As2Cd2Sr in P-3m1 | r²SCAN | enthalpy of formation: -0.79 eV/atom
(31-1)-oriented As3Be2Ge2P surface in C2 | r²SCAN (remark: may be polar) | surface energy σ: 1.07 J m⁻²
Co4Fe in I4/m | r²SCAN | bulk modulus: 202 GPa
Ca4SnS5 in I4/mmm | r2SCAN+rVV10 | D_calc: 3.15 g/cm3 | energy relative to competing phases: 27 meV atom⁻¹ | cohesive energy of the solid: 4.83 eV/atom
As3CaRh5 in Cmcm | r2SCAN+DMFT at 600 K with a fixed double counting | magnetic-ion contribution to the states at the poorer edge of the DMFT gap (0 if there is no gap or a wide band sets it): 0.00 %
AlGeMo in Fdd2 | r²SCAN | bulk modulus: 175 GPa
Mg2Ni2H5 in P4/mmm, (001) surface, no spin | r²SCAN | workfunction: 3.52 eV
Ca2ZrF8 in I-42m | HSE | calculated bandgap energy: 8.90 eV
AlGd2Ni2 in Immm | r²SCAN (remark: not an altermagnet) | current spin polarization along the optimal direction: 0.00 % | maximum altermagnetic splitting ΔE_max: 0.00 eV | average AM spin splitting: 0.000 eV
Al5CoMn in P4/mmm | r²SCAN | E(lowest collinear) − E(spin spiral): 0.0 meV per magnetic atom | proportion of the spin-twist energy penalty cancelled by competing interactions: 35 % | spin-spiral turn angle between the closest neighbors that turn, measured from collinear alignment: 0.00 degrees | turn angle per unit length of the magnetic spiral: 0 ° per nm
(011)-oriented Hf3Ni7 surface in P-1, NM calculation | r²SCAN | workfunction: 3.23 eV
Ba2Se3 in C2/m | diffusion Monte Carlo on cohesion (with LDA's fixed nodes) | E_coh (DMC): 4.16 eV/atom
Ca2PbSnTe4 in R-3m, light: sun, lifetime: 1, gap: HSE06, bands: semilocal | AMSET (on r2SCAN's bands) | electron drift mobility in the PV cell: 34.3 cm2/V·s | μ_p in the cell: 54.7 cm2/V·s
CMn3Sn in Pm-3m | r²SCAN | enthalpy of formation: -0.09 eV/atom
manganese sulfide in P63/mmc | r²SCAN | maximum local magnetic moment: 4.24 μB | saturation magnetization: 0.00 T | energy by which FM order is favored over the best competing order: -220.9 meV per magnetic atom [measured: MnS (α, Fm-3m): ordered moment 5 μB (for Mn, low temperature, neutron diffraction)]
K2O9Si3Zr in P63/m | HSE | calculated minimum direct energy gap: 6.92 eV
NNiSr in Pnma | PBEsol+DMFT at 600 K with a fixed double counting | magnetic-ion contribution to the states at the poorer edge of the DMFT gap (0 if there is no gap or a wide band sets it): 0.00 %
Mg4O5Zn in I4/m | r²SCAN | D_calc: 4.30 g/cm3 | energy relative to competing phases: 17 meV atom⁻¹ | cohesive energy of the solid: 4.94 eV/atom
AuBiSr2 in Fm-3m | r²SCAN | average volume per atom: 31.6 Å³/atom
Ca2BiGaO6 in R3 | r²SCAN | bulk modulus: 138 GPa
BaCuK in P-3m1 | r²SCAN | average volume per atom: 48.0 Å³/atom
dichlorodifluoromethane in Fdd2 | r2SCAN+rVV10 | total magnetic moment per atom: 0.00 μB per atom
(111)-oriented BiZr8 surface in Cmcm | r²SCAN (remark: perhaps lowered by a distortion) | surface energy σ: 1.55 J m⁻²
As2BaCaMg in Cmc21 | diffusion Monte Carlo on cohesion (with LDA's fixed nodes) | E_coh (DMC): 3.48 eV/atom
15R-ZnS in R3m | HSE06+D3 | enthalpy of formation: -0.96 eV/atom [measured: ZnS (phase not stated): formation enthalpy -205.3 kJ/mol (298 K)]
C2Y3 in P-3m1 | r²SCAN | total magnetic moment per atom: 0.00 μB per atom
Li2MgN2Zn in R3m | HSE | calculated minimum direct energy gap: 2.63 eV
Ga2GeO5 in Pnnm | HSE | total magnetic moment per atom: 0.00 μB per atom
Zn2SiSe4 in I-4 | HSE | calculated minimum direct energy gap: 2.77 eV
NbNiAs in Pnma | PBEsol+DMFT at 600 K with a fixed double counting | magnetic-ion contribution to the states at the poorer edge of the DMFT gap (0 if there is no gap or a wide band sets it): 0.00 %
Lu6Mn23 in Fm-3m | r²SCAN | maximum local magnetic moment: 3.75 μB | saturation magnetization: 0.82 T | magnitude of the spin polarization at the Fermi level: 64 % [measured: saturation moment per atom 0.317 μB]
R-niobium pentoxide in C2/m | HSE | average volume per atom: 13.9 Å³/atom [measured: volume 14.64 Å³/atom (diffraction)]